Simulation summary

PW91 predicts that tetragonal RuNb has an electronic density of states near the Fermi level (within about 0.2 eV) of 1.175 states/eV per atom and an average electron speed at the Fermi level of 4.641 10⁵ m/s.
SevenNet-0+D3(BJ) (machine-learned potential) gives Pb2ZrSnO6 (Cm) (-1.2% biaxial strain in the (001) plane) an elastic strain energy of 2.755 meV per atom and a mean in-plane stress σ∥ (positive = tensile) of -2.444 GPa.
PBEsol gives ZnMgSe2 (Fd-3m, No. 227) a heat of formation of -0.81 eV/atom.
PBE+D3(BJ) predicts that CdCl2 (R-3m, No. 166) (-0.75% uniaxial strain along [1-100]) has a calculated smallest direct gap of 3.644 eV. In the lab, unstrained CdCl2 (R-3m) shows a band gap of 6.4 eV (single crystal, near-normal-incidence reflectance).
MACE-MPA-0 (machine-learned potential) predicts that Ti2PbBaO6 (I4mm, No. 107) has a V/N of 14.2 Å³ per atom.
CHGNet 0.3.0 (machine-learned potential) predicts that AlW (Cmmm, No. 65) has a V/N of 15.7 Å³ per atom.
PBE gives Ti2Hf2Si3Ge (Pm, No. 6) (+5.4% shear strain between [001] and [010]) an average nearest-neighbor distance of 2.530 angstrom, a shortest Ge–neighbor distance in the first coordination shell of 2.526 angstrom and a d_max from Ge to its first coordination shell of 2.896 angstrom.
LDA predicts that Ta3NbSi4 (Pmmm, No. 47) (at 5 GPa) has a calculated bandgap of 0.00 eV.
PBE predicts that Ru2Sr3O7 (I4/mmm, No. 139) has a net spin moment of 0.33 μB/atom.
PBEsol gives Sn4S2SeTe (Pm, No. 6) a calculated smallest direct gap of 0.687 eV.
PBE+D3(BJ) gives Bi2Te3 (R-3m, No. 166) (-2.25% biaxial strain in the (0001) plane) (remark: doubtful) an effective mass of electrons of 0.09 m_e. As measured, unstrained Bi2Te3 (tetradymite, R-3m) has an electron mass of 0.58 m_e (density-of-states).
PBE predicts that epsilon-FeSi (P213) has a bulk elastic modulus of 220 GPa. Experimentally, it has a bulk modulus of 178 GPa (X-ray diffraction in a diamond anvil cell).
PBEsol predicts that GaAgKCsCl6 (P42/mmc, No. 131) (remark: doubtful: the gap is so narrow that the bands may be crossed or inverted) has a calculated smallest direct gap of 0.826 eV.
r2SCAN predicts that wurtzite BP (P63mc, No. 186) (+1% biaxial strain in the (0001) plane) has a V/N of 11.9 Å³ per atom. In experiments on unstrained BP (F-43m), the volume is 11.68 Å³/atom (diffraction).
PBEsol gives AlCu2ScO4 (P-3m1, No. 164) a static k value of 11.4.
LDA predicts that NbTl3S2Se2 (Fmm2, No. 42) has a reciprocal of the direction-averaged inverse hole effective mass of 0.484 m_e.
PBEsol predicts that Pd2LaSb2 (P4/nmm, No. 129) (+1% biaxial strain in the (100) plane, other dimensions held) has an electronic density of states near the Fermi level (within about 0.2 eV) of 0.381 states/eV per atom, an elastic strain energy of 3.104 meV per atom and a mean in-plane stress σ∥ (positive = tensile) of 2.168 GPa.
SevenNet-0 (machine-learned potential) predicts that Li2PtC2 (P-3m1) (+0.5% uniaxial strain along [11-20]) has an elastic strain energy of 0.023 meV per atom and an axial stress under uniaxial loading (tensile positive) of 0.098 GPa.
GLLB-SC predicts that Zn2Mg3O5 (C2/m, No. 12) has an effective mass of electrons of 0.35 m_e.
PBEsol predicts that CoMnP (P-62m) has a V/N of 10.8 Å³ per atom. As measured, CoMnP (Pnma) has a volume of 11.64 Å³/atom (diffraction).
GW (G0W0@PBE) predicts that Ga5PAs4 (I-4, No. 82) (+1.5% biaxial strain in the (001) plane) has a calculated bandgap of 0.94 eV. Measurements on unstrained Ga5PAs4 (alloy, F-43m) find a band gap of 1.62 eV (300 K).
LDA gives hcp Sc (P63/mmc) a V/N of 22.9 Å³ per atom. In experiments on Sc (P63/mmc), the volume is 25.00 Å³/atom (diffraction).
MACE-MPA-0 (machine-learned potential) predicts that WCoGe2Si2 (P4/mmm) has a V/N of 13.6 Å³ per atom.
SevenNet-0 (machine-learned potential) gives Cr2WMoN4 (Pmm2) a V/N of 9.5 Å³ per atom.
WC+SOC predicts that cubic perovskite ZnRbF3 (+1% biaxial strain in the (111) plane) has a calculated bandgap of 3.47 eV.
PBEsol gives 4H-ZnS an a-axis lattice constant of 3.785 angstrom, a unit-cell parameter c of 12.39 angstrom, a volumetric mass density of 4.208 g/cm3 and an average nearest-neighbor distance of 2.319 angstrom. When ZnS (P63mc) is measured, a = 3.82, c = 12.48 Å (4H). When ZnS (α (hexagonal), P63mc) is measured, the density is 4.09 g/cm³ (theoretical density).
PBE gives NaSbF6 (Fm-3m, No. 225) a GH of 8.48 GPa, a Young's modulus (Voigt–Reuss–Hill average) of 22.84 GPa, a c11 of 62.59 GPa, a c12 of 5.79 GPa and a c44 of 2.58 GPa.
rev-vdW-DF2 predicts that Ge2InGaTe5 (P3m1, No. 156) (+1% biaxial strain in the (0001) plane) has a V/N of 28.5 Å³ per atom.
HSE06 gives ScGe2SbSe5 (P3m1, No. 156) a calculated bandgap of 0.95 eV.
PBE gives CO2 (C2/c, No. 15) a volumetric mass density of 3.065 g/cm3, an average nearest-neighbor distance of 1.380 angstrom, an a-axis lattice constant of 7.211 angstrom, a cell parameter along the b axis of 3.936 angstrom, a unit-cell parameter c of 7.326 angstrom and a β angle of the conventional unit cell of 113.4 deg. In the lab, CO2 (solid, Pa-3) shows a density of 1.56 g/cm³ (solid).
PBEsol gives CuAgCo (Imm2, No. 44) (at 3 GPa) an electronic density of states near the Fermi level (within about 0.2 eV) of 1.364 states/eV per atom, an average electron speed at the Fermi level of 2.213 10⁵ m/s, a DOS spin polarization near EF of -78.23 % and a maximum atom-resolved spin moment of 1.669 μB.
PBEsol gives Ba2ZrPbO6 (I4/m) a mean high-frequency relative permittivity of 5.309, a long-wavelength index of refraction (isotropic average) of 2.304, a birefringence (ne − no) of 0.025 and a lowest zone-centre optic mode frequency (negative when imaginary) of 15.75 cm-1.